According to PET-OMAD-S (machine-learned potential), F2O4TeZr in Pmmm has a bulk modulus of 114 GPa.
According to DFT-PBEsol, δ-tungsten mononitride in P-6m2 (on the lattice of WC) has a bulk modulus of 371 GPa. In experiments on unstrained WN (P-6m2), the bulk modulus is 383 GPa.
According to PET-OMat-S (machine-learned potential), Al2As3In3Sb2 in R3m has a bulk modulus of 47 GPa.
According to DFT (LDA), rock-salt PbTe in Fm-3m has a bulk modulus of 49 GPa. As measured, it has a bulk modulus of 38.9 GPa (NaCl-type, 298 K, X-ray diffraction).
At the MACE-MPA-0 (machine-learned potential) level, HfTiSe4 in P21/m shows a bulk modulus of 57 GPa.
At the DFT-PBEsol level, intermetallic VMn2Tl in Fm-3m (on the lattice of VMn2Al) (remark: doubtful) shows a bulk modulus of 354 GPa.
At the PET-OMat-S (machine-learned potential) level, ZnSnN2 in P3m1 shows a bulk modulus of 124 GPa.
According to rSCAN, body-centered cubic molybdenum has a bulk modulus of 273 GPa. Experiment gives it a bulk modulus of 273 GPa (bcc).
According to DFT-r2SCAN, 2H-CuInO2 in P63/mmc has a bulk modulus of 141 GPa.
At the EAM (force field) level, intermetallic Fe2PdPt3Ni2 in Pmmm shows a bulk modulus of 204 GPa.
According to AM05, cubic perovskite barium ruthenium trioxide in Pm-3m (remark: doubtful) has a bulk modulus of 175 GPa.
At the DFT-PBEsol level, As3B2Ga in P3m1 (on the lattice of AlB2As3) shows a bulk modulus of 100 GPa.
At the DFT (LDA) level, hexagonal vanadium disilicide shows a bulk modulus of 193 GPa. When it is measured, the bulk modulus is 167.2 GPa (single crystal, Hill average of measured single-crystal elastic constants).
According to DFT (LDA), gallium monophosphide in F-43m (on the lattice of GaAs) has a bulk modulus of 50 GPa. In the lab, unstrained GaP (F-43m) shows a bulk modulus of 88.7 GPa.
At the MACE-MPA-0 (machine-learned potential) level, NbW2Si6 (niobium tungsten silicide) in C222 shows a bulk modulus of 285 GPa.
According to DFT-PBEsol, intermetallic WAl in Cmmm has a bulk modulus of 209 GPa.
According to MACE-MPA-0 (machine-learned potential), CuNi4GaSe8 (copper nickel gallium selenide) in F-43m has a bulk modulus of 73 GPa.
At the GFN1-xTB (tight binding) level, C4PbSi3 in Cm shows a bulk modulus of 175 GPa.
At the MACE-MPA-0 (machine-learned potential) level, ordered In1.5Al0.5O3 in R3 shows a bulk modulus of 165 GPa.
According to Stillinger-Weber (force field), SeTe5Zn6 in P31m has a bulk modulus of 60 GPa.
According to MACE-MPA-0 (machine-learned potential), PdPtSe2Te2 in Pm has a bulk modulus of 55 GPa.
At the EAM (force field) level, intermetallic PdCu7 in Pmm2 shows a bulk modulus of 134 GPa.
According to DFT-PBEsol, InGaAlAs3 in Cm has a bulk modulus of 65 GPa.
According to DFT (LDA), BiSbSe3 in R3m has a bulk modulus of 47 GPa.